First-principles data

Ba<sub>4</sub>Fe (No. 221)
functional: MS-B86bl
E<sub>form</sub>: 0.29 eV per atom

Sc5Ag4In (P4/mmm)
functional: mBEEF
volume: 20.6 Å^3/atom

Sb<sub>2</sub>OS<sub>2</sub> (No. 12)
functional: rev-vdW-DF2
E<sub>form</sub>: -0.75 eV per atom

HfPdAgAl (No. 216)
functional: r2SCAN
mean density of states in a window of roughly ±0.2 eV centred on E<sub>F</sub>: 0.368 states/eV per atom
⟨v<sub>F</sub>⟩: 5.497 10⁵ m/s
modulus of rigidity (Hill average): 29.24 GPa
modulus of elasticity (Hill average): 82.39 GPa
elastic constant C<sub>11</sub>: 164.4 GPa
elastic constant C<sub>12</sub>: 143.9 GPa

TaZr<sub>4</sub>W<sub>5</sub> (No. 123)
functional: PBEsol
calculated bandgap energy: 0.00 eV

Al<sub>3</sub>Sb<sub>2</sub>Se (No. 71)
functional: PBEsol
mean density of states in a window of roughly ±0.2 eV centred on E<sub>F</sub>: 0.269 states/eV per atom
modulus of rigidity (Hill average): 39.83 GPa
modulus of elasticity (Hill average): 100.6 GPa
ν<sub>H</sub>: 0.263
isotropic aggregate V<sub>P</sub>: 4.918 km s⁻¹
S-wave velocity of the polycrystalline material: 2.788 km s⁻¹

Pt3Sn (Fm-3m)
functional: PBEsol
mean density of states in a window of roughly ±0.2 eV centred on E<sub>F</sub>: 0.462 states/eV per atom
⟨v<sub>F</sub>⟩: 7.646 10⁵ m/s

C<sub>6</sub>H<sub>11</sub>Cl<sub>3</sub>O<sub>2</sub> (No. 14), at 2 GPa
functional: LDA
calculated smallest valence-to-conduction band gap at the same k-point: 5.484 eV

CdSiO<sub>3</sub> (No. 14)
functional: r2SCAN
volume: 12.7 Å^3/atom
expt.: volume = 12.62 Å³/atom (293 K, diffraction)

Hg<sub>2</sub>Zn<sub>2</sub>S<sub>3</sub>Te (No. 160), +1% biaxial strain in the (11-20) plane
functional: PET-MAD-S 1.6 (machine-learned potential)
volume: 25.0 Å^3/atom

Rh<sub>3</sub>Co<sub>4</sub>Ru (No. 8)
functional: PBEsol
unit-cell parameter a: 16.81 angstrom
lattice constant b: 2.597 angstrom
c lattice constant: 4.390 angstrom
ρ<sub>calc</sub>: 11.21 g/cm³
average nearest-neighbor distance: 2.518 angstrom
angle β between the conventional lattice vectors a and c: 93.51 °

C<sub>10</sub>H<sub>18</sub>Br<sub>2</sub>N<sub>4</sub>O<sub>2</sub>Sn (No. 2)
functional: HSE06+D3(BJ)
calculated bandgap energy: 4.88 eV

Au<sub>2</sub>CdGeS<sub>4</sub> (No. 31), on the lattice of Ag2CdGeS4
functional: r2SCAN
average nearest-neighbor distance: 2.295 angstrom
⟨d<sub>NN</sub>⟩ (Au site, 4-fold coordination): 2.652 angstrom

LiGeP (No. 186)
functional: RPA@r2SCAN
E<sub>form</sub>: -0.34 eV per atom

LaPd<sub>4</sub>Al (No. 65)
functional: LDA
calculated bandgap energy: 0.00 eV

WAs<sub>2</sub> (No. 12)
functional: SCAN
mean density of states in a window of roughly ±0.2 eV centred on E<sub>F</sub>: 0.316 states/eV per atom

ZrWCoSi<sub>2</sub> (No. 119), +3% biaxial strain in the (001) plane
functional: rMS-RPBEl
net magnetization: 0.33 Bohr magnetons per atom

Ta<sub>4</sub>CrW<sub>3</sub>N<sub>4</sub> (No. 107)
functional: HSE06
mean density of states in a window of roughly ±0.4 eV centred on E<sub>F</sub>: 0.227 states/eV per atom

NiO (Fm-3m), +0.8% biaxial strain in the (001) plane
functional: HSEsol
remark: not the ground state
calculated bandgap energy: 2.77 eV
expt.: unstrained NiO (rocksalt, Fm-3m): band gap = 4.2 eV

WMo2Se4Te2 (P3m1)
functional: r2SCAN+D3(BJ)
volume: 22.7 Å^3/atom

HfAlNbN₃ (P3̄m1, No. 164), ordered, space group P3̄m1, 33% unlike pairs
functional: PET-OMAD-S (machine-learned potential)
bulk elastic modulus: 263 GPa

Mn<sub>3</sub>Co<sub>2</sub>IrSi<sub>6</sub> (No. 12)
functional: r2SCAN-L
E<sub>form</sub>: -0.29 eV per atom

ordered Pt<sub>5</sub>Se<sub>0.5</sub>S<sub>3.5</sub> (No. 1)
functional: HSEsol
mean density of states in a window of roughly ±0.4 eV centred on E<sub>F</sub>: 0.233 states/eV per atom

Fe<sub>2</sub>Co<sub>3</sub>Cu<sub>3</sub> (No. 115), -2% uniaxial strain along [110]
functional: PBEsol
unit-cell parameter a: 3.516 angstrom
c lattice constant: 7.030 angstrom
ρ<sub>calc</sub>: 9.155 g/cm³
average nearest-neighbor distance: 2.461 angstrom
shortest Fe–neighbor distance in the first coordination shell: 2.458 angstrom
longest Fe bond length in the first coordination shell: 2.514 angstrom